First-principles data

Fe5CoNi4 (space group P4/m), (110)-oriented surface, d_slab = 7.9 Å by r2SCAN → calculated electronic band gap 0.00 eV
RbAgH2Br4 (space group I222), (010)-oriented surface, d_slab = 12.1 Å by r2SCAN → calculated electronic band gap 3.57 eV
PtTe5 (space group P2/m) by HSE06 → calculated electronic band gap 0.00 eV
PrSn2 (space group Cmmm) by HSE03 → calculated electronic band gap 0.00 eV
Cu6BiSbTe8 (space group Amm2) by HSE06 → calculated electronic band gap 0.00 eV
SrAg2SnS2Se2 (space group C2) by HSE06 → calculated electronic band gap 0.97 eV
Y5RhAu4 (space group P4/mmm) by PBEsol → calculated electronic band gap 0.00 eV
Zn3SSeTe (space group Imm2), (100)-oriented surface, d_slab = 8.1 Å by PBEsol → calculated electronic band gap 1.55 eV
HfAuN (space group R-3m), (11-20)-oriented surface, d_slab = 10.5 Å by HISS → calculated electronic band gap 0.77 eV
AuGaS2 (space group R-3m) by optPBE-vdW → calculated electronic band gap 0.75 eV
Ag3AuS2 (space group Ibam), (010)-oriented surface, d_slab = 19.0 Å by PBEsol → calculated electronic band gap 0.65 eV
CsCo2P2 (space group I4/mmm), (100)-oriented surface, d_slab = 5.5 Å by MGGAC → calculated electronic band gap 0.00 eV
MgAs4 (space group P21/c) by r²SCANh → calculated electronic band gap 0.79 eV
W7Mo5 (space group C2/m), (100)-oriented surface, d_slab = 20.0 Å by HSE12s → calculated electronic band gap 0.00 eV
IrRhNi2Al4 (space group P4/mmm), (110)-oriented surface, d_slab = 4.1 Å by HSE06 → calculated electronic band gap 0.00 eV
lime (CaO) by HSE06 → calculated electronic band gap 5.31 eV [experimental value: band gap = 6.9 eV (direct, from optical data)]
Cu2CdSiS4 (space group I-42m), (100)-oriented surface, d_slab = 10.8 Å by HSE06 → calculated electronic band gap 2.00 eV [experimental value: bulk Cu2CdSiS4 (wurtz-stannite, Pmn21): band gap = 2.45 eV (300 K, indirect)]
V3C, (100) film, about 8 Å thick by r2SCAN → calculated electronic band gap 0.00 eV
Cd4ZnTe5 (space group Cm) by HSE06 → calculated electronic band gap 1.58 eV [experimental value: Cd4ZnTe5 (alloy, F-43m): band gap = 1.57 eV (300 K, optical transmission cut-on)]
HfZrS4 (space group C2/m), 2D sheet, layer number N = 1 by HSE06+D3 → calculated electronic band gap 2.03 eV
Zr2Fe8Si3Ge (space group Amm2) by PBEsol → calculated electronic band gap 0.00 eV
CaYSeS (space group R3m) by HISS → calculated electronic band gap 0.00 eV
FeCo3Ni2 (space group P3m1), (11-20) surface, 7.4 Å film by HISS → calculated electronic band gap 0.00 eV
Y2NiZn, (110)-oriented slab, ~10 Å thick by vdW-DF-cx → calculated electronic band gap 0.00 eV